We ran r2SCAN+rVV10 on Ag₂CdSe₂SiTe₂ [Fmm2] and found that its Ag rms displacement from equilibrium along a, ⟨u_a²⟩^(1/2), at 298 K is 0.227 Å, its rms vibrational amplitude of Ag in the b direction at 298 K is 0.200 Å, its u_rms,∥c(Ag, 298 K) is 0.200 Å, its Cd rms displacement from equilibrium along a, ⟨u_a²⟩^(1/2), at 298 K is 0.172 Å, its rms vibrational amplitude of Cd in the b direction at 298 K is 0.152 Å and its u_rms,∥c(Cd, 298 K) is 0.178 Å. When the Nb_Zr defect in CaO₈TeZr₂ [Cmmm] (in the growth that favours it most) is calculated with r2SCAN with HSE06 band edges, the E_form at the VBM (q = +1) is -1.94 eV and the E_form at the VBM (q = -1) is 4.14 eV. We ran HSE06+SOC on holes in antifluorite K2PtCl6 [Fm-3m] and found that its Seebeck coefficient S at T = 600 K and doping concentration 1e+18 cm⁻³ is 787 uV/K, its Seebeck coefficient S at T = 600 K and doping concentration 1e+19 cm⁻³ is 588 uV/K, its Seebeck coefficient S at T = 600 K and doping concentration 1e+20 cm⁻³ is 390 uV/K and its Seebeck coefficient S at T = 600 K and doping concentration 1e+21 cm⁻³ is 190 uV/K. When BaS₂Sn [Pm] is calculated with r2SCAN+rVV10, the Ba rms displacement from equilibrium along a, ⟨u_a²⟩^(1/2), at 298 K is 0.099 Å, the rms vibrational amplitude of Ba in the b direction at 298 K is 0.094 Å, the u_rms,∥c(Ba, 298 K) is 0.110 Å, the Sn rms displacement from equilibrium along a, ⟨u_a²⟩^(1/2), at 298 K is 0.128 Å, the rms vibrational amplitude of Sn in the b direction at 298 K is 0.116 Å and the u_rms,∥c(Sn, 298 K) is 0.104 Å. We ran DFT-r2SCAN on IrPdV₂ [Pmmn] and found that its electric field gradient Vzz at Ir is 3.12 ×10²¹ V/m² and its (Vxx − Vyy)/Vzz at the Ir site is 0.66. We ran r2SCAN+rVV10 on BiGaSe₅Sr₂ [Cmc2₁] and found that its Sr rms displacement from equilibrium along a, ⟨u_a²⟩^(1/2), at 298 K is 0.094 Å, its rms vibrational amplitude of Sr in the b direction at 298 K is 0.130 Å, its u_rms,∥c(Sr, 298 K) is 0.119 Å, its Bi rms displacement from equilibrium along a, ⟨u_a²⟩^(1/2), at 298 K is 0.092 Å, its rms vibrational amplitude of Bi in the b direction at 298 K is 0.107 Å and its u_rms,∥c(Bi, 298 K) is 0.109 Å. We ran r2SCAN+SOC on electrons in W3Te2Se4 [P-6m2] (remark: The undoped crystal's own electrons and holes change the coefficient by 10 μV/K or more up to 10¹⁸ per cm³ at 600 K and up to 10¹⁹ at 900 K, and the second set's often at heavier doping and lower temperature too. Those values hang on the gap, and on giving electrons and holes the same relaxation time. r2SCAN usually makes a gap too narrow. HSE06 gives these bands a gap of 0.77 eV) and found that its maximum PF/τ at 300 K is 10 ×10¹⁰ W/(m K² s), its maximum PF/τ at 600 K is 29 ×10¹⁰ W/(m K² s) and its maximum PF/τ at 900 K is 49 ×10¹⁰ W/(m K² s). We ran r2SCAN+SOC on CoMnTa₄ [I422] and found that its magnetocrystalline anisotropy constant is -20.3 MJ/m³ and its magnetocrystalline anisotropy energy is -6.0 meV per magnetic atom. When the Fe_Mg defect in wolframite-type magnesium wolframate [P2/c] (in the growth that favours it most) is calculated with r2SCAN with HSE06 band edges (remark: further charges may be stable), the E_form at the VBM (q = 0) is -0.02 eV. We ran DFT-r2SCAN on Co₂RuY₆ [Immm] and found that its Curie–Weiss temperature is 132 K. We ran revTPSS on BrInSb₂Se₄ [C2/m] and found that its average volume per atom is 28 Å³ per atom. In the lab, it shows a volume of 27.35 Å³/atom (293 K, diffraction). When IrPdRh₆ [P4/mmm] is calculated with DFT-r2SCAN, the electric field gradient Vzz at Ir is -2.28 ×10²¹ V/m², the (Vxx − Vyy)/Vzz at the Ir site is 0.00, the magnitude of CQ(Ir) is 45.0 MHz and the highest NQR transition frequency for Ir is 22.5 MHz. We ran DFT-r2SCAN on K4OsO4 [C2/m] and found that its electric field gradient Vzz at Os is 31.3 ×10²¹ V/m², its (Vxx − Vyy)/Vzz at the Os site is 0.04, its magnitude of CQ(Os) is 650 MHz, its highest NQR transition frequency for Os is 325 MHz and its (Vxx − Vyy)/Vzz at the O site is 0.15. When FeGaZr [Imma] is calculated with r2SCAN+SOC, the Zr orbital magnetic moment (spin quantization axis along b) is -0.024 μ_B, the Ga orbital magnetic moment (spin quantization axis along b) is -0.002 μ_B, the orbital moment of Zr for a-axis magnetisation is -0.026 μ_B and the orbital moment of Ga for a-axis magnetisation is -0.002 μ_B. When γ-CuI [F-43m] (on the r2SCAN+rVV10 structure) is calculated with G0W0@r2SCAN, the theoretical lowest direct bandgap is 2.97 eV. When it is measured, the band gap is 3.12 eV (γ, zincblende, direct). When CaNb3O8 [Cm] is calculated with DFT-r2SCAN, the O rms displacement from equilibrium along a, ⟨u_a²⟩^(1/2), at 298 K is 0.100 Å, the rms vibrational amplitude of O in the b direction at 298 K is 0.108 Å and the u_rms,∥c(O, 298 K) is 0.096 Å.